First-principles data

At the MACE-MPA-0 (machine-learned potential) level, 8H-zinc sulphide (P6_3mc) ((10-10) in-plane biaxial strain of -3.6%) shows an energy relative to the unstrained cell of 20.76 meV/atom and a mean in-plane stress, positive in tension of -4.668 GPa.

At the PBEsol level, CdHg2S3 (I-4m2) (remark: without LO-TO splitting) shows a top optical phonon of 274 cm⁻¹.

At the PBEsol level, Mg8Te7O (P3m1) shows a shear modulus (Hill average) of 12.13 GPa, a Young's modulus (Hill average) of 33.06 GPa, a highest zone-centre vibration of the computed cell of 433.2 cm⁻¹, an energy of mixing from MgTe and MgO in the P63mc structure of 85.61 meV/atom, a Poisson's ratio (Hill average) of 0.362 and a longitudinal speed of sound in a polycrystal of 3.792 km/s.

At the r²SCAN level, fcc iridium ((111) in-plane biaxial strain of +0.8%) shows a resistivity at 300 K of 5 μΩ cm. In experiments on unstrained Ir (ccp, Fm-3m), the resistivity is 4.71 μΩ cm (273 K).

At the PBEsol level, rhombohedral intermetallic Sr2AuAl (R3m) shows a resistivity times mean free path, ρλ (in the basal plane) of 18.40 10⁻¹⁶ Ω m², a resistivity times mean free path, ρλ (along c) of 21.42 10⁻¹⁶ Ω m², a Poisson's ratio (Hill average) of 0.314, a longitudinal speed of sound in a polycrystal of 2.701 km/s, a transverse speed of sound in a polycrystal of 1.407 km/s and an elastic Debye temperature of 144.1 K.

At the PBEsol level, orthorhombic NiTe2 (nickel ditelluride) (Pnnm) shows a volume of 22 Å³ per atom. Experiment gives NiTe2 (P-3m1) a volume of 22.94 Å³/atom (diffraction).

According to PBEsol, rhombohedral TiSi3C4 (R3m) (under 16 GPa pressure) has a volume of 10 Å³ per atom.

According to LDA, LiTeF6 (Fm-3m) (on the lattice of AgTeF6) has a density of states within about 0.2 eV of the Fermi level of 0.503 states/eV per atom.

According to r²SCAN, Ta5Cu (P4/mmm) has a resistivity times mean free path, ρλ (along c) of 16.04 10⁻¹⁶ Ω m².

At the MACE-MPA-0 (machine-learned potential) level, tetragonal intermetallic RhCo2Sn (P4/mmm) shows a shear modulus (Hill average) of 61.84 GPa, a Young's modulus (Hill average) of 165.1 GPa, an elastic constant C11 of 220.3 GPa, an elastic constant C12 of 166.7 GPa, an elastic constant C13 of 137.0 GPa and an elastic constant C33 of 190.7 GPa.

According to rev-vdW-DF2, rhombohedral MgTe (magnesium telluride) (R-3m) has a volume of 33 Å³ per atom. In the lab, MgTe (P63mc) shows a volume of 33.00 Å³/atom (diffraction).

At the HSE06 level, Lu2Si2O7 (C2/m) (at 16 GPa) shows a theoretical band gap of 6.7 eV. Experiment gives Lu2Si2O7 (C2/m) at ambient pressure an optical gap of 7.15 eV (10 K, exciton peak in synchrotron VUV luminescence excitation).

According to PBEsol, trigonal intermetallic Ti3MoAl2 (P-3m1) (remark: doubtful) has a resistivity from phonons at 300 K (in the basal plane) of 61.05 μΩ cm, a resistivity from phonons at 300 K (along c) of 71.78 μΩ cm, an electron-phonon coupling constant λ of 0.172 and an electrons' mean free path at 300 K of 7.913 nm.

According to WC, monoclinic ordered Si0.5Ge0.375Sn0.125 (Cm) has a density of states within about 0.2 eV of the Fermi level of 0.041 states/eV per atom.

At the PET-OMat-S (machine-learned potential) level, Mn5Fe (P-62m) (+2.25% shear strain between [11-20] and [1-100]) shows an energy relative to the unstrained cell of 1.748 meV/atom and a shear stress of 2.238 GPa.

At the HSE06 level, orthorhombic GaAlBN3 (Imm2) shows a density of 4.580 g/cm³, a mean distance to the nearest neighbour of 1.769 Å, a lattice constant a of 2.903 Å, a lattice constant b of 2.912 Å, a lattice constant c of 12.83 Å and a mean distance from the N site to its 4 nearest neighbours of 1.810 Å.